Q: What does HSE06+D3 give for Al2InGaSe2S2 in Cm (Cm order with 67% unlike pairs)?
A: The density is 3.688 g/cm³, the mean distance to the nearest neighbour is 2.357 Å, the lattice constant a is 10.28 Å, the lattice constant b is 11.25 Å, the lattice constant c is 11.22 Å and the β of the conventional cell is 106.6 °.

Task: estimate the r2SCAN result for GaPO4 in C2/m (on the lattice of GaVO4).
Answer: mean distance to the nearest neighbour 1.707 Å and mean distance from the P site to its 4 nearest neighbours 1.702 Å

Task: estimate the HSE06+D3 result for InSb3S2Te4 in Pm (+2% biaxial strain in the (001) plane).
Answer: volume 30.7 Å³ per atom

Task: estimate the CHGNet 0.3.0 (machine-learned potential) result for Lu2CrAlO6 in P4/mmm (remark: not the ground state).
Answer: elastic constant C44 47.00 GPa, Poisson's ratio (Hill average) 0.330, longitudinal speed of sound in a polycrystal 5.978 km/s, transverse speed of sound in a polycrystal 3.013 km/s and elastic Debye temperature 458.5 K

Q: What does rev-vdW-DF2 give for TaSnSSe3 in P3m1?
A: The volume is 23.4 Å³ per atom.

Task: estimate the HSE06 result for Sr2Li2STeF2 in P4mm.
Answer: calculated smallest direct gap 3.311 eV and median energy of the optical transitions 7.094 eV

Q: What does HSE06+D3 give for ordered GaTe0.125Se0.5S0.375 in P3m1 (at 2 GPa)?
A: The calculated band gap is 1.01 eV.

Task: estimate the optB88-vdW result for Cu3Au-type Ni3Sn (remark: doubtful: the average over energy may be far from the value at the Fermi level itself, and can even change the other way).
Answer: density of states within about 0.2 eV of the Fermi level 0.736 states/eV per atom

Q: What does HSE12 give for Ru7Co in Fm-3m (+1.6% biaxial strain in the (001) plane)?
A: The density of states within about 0.2 eV of the Fermi level is 0.744 states/eV per atom, the energy relative to the unstrained cell is 12.05 meV/atom and the mean in-plane stress, positive in tension is 9.124 GPa.

Q: What does MGGAC give for CrNi2Al in P4_2/mmc?
A: The density of states within about 0.4 eV of the Fermi level is 0.511 states/eV per atom, the spin polarisation near the Fermi level is 11.02 % and the largest spin moment on one atom is 3.387 μB.

Q: What does r²SCAN+rVV10 give for C16H8N2 in P-1 (remark: doubtful: it includes the strain energy of another functional's geometry)?
A: The formation energy is 0.07 eV per atom.

Q: What does HSE06 give for CaCoCu4O6 in Pmm2 (remark: doubtful)?
A: The largest spin moment on one atom is 2.663 μB.

Q: What does LDA give for In2Ga3As2Bi3 in Imm2 (+1.5% biaxial strain in the (001) plane)?
A: The density of states within about 0.2 eV of the Fermi level is 0.106 states/eV per atom.

Q: What does HSE06 give for V3C in Pnma?
A: The calculated band gap is 0.00 eV.

Task: estimate the r2SCAN result for LuScTa2O8 in P2 (-0.75% biaxial strain in the (100) plane).
Answer: longest distance from Sc to its first shell of neighbours 2.200 Å and strain normal to the (100) plane 0.754 %

Task: estimate the PET-OMat-S (machine-learned potential) result for thortveitite-type Mg2As2O7 in C2/m.
Answer: volume 12.3 Å³ per atom
Experiment gives Mg2As2O7 (C2/m) a volume of 11.77 Å³/atom (diffraction).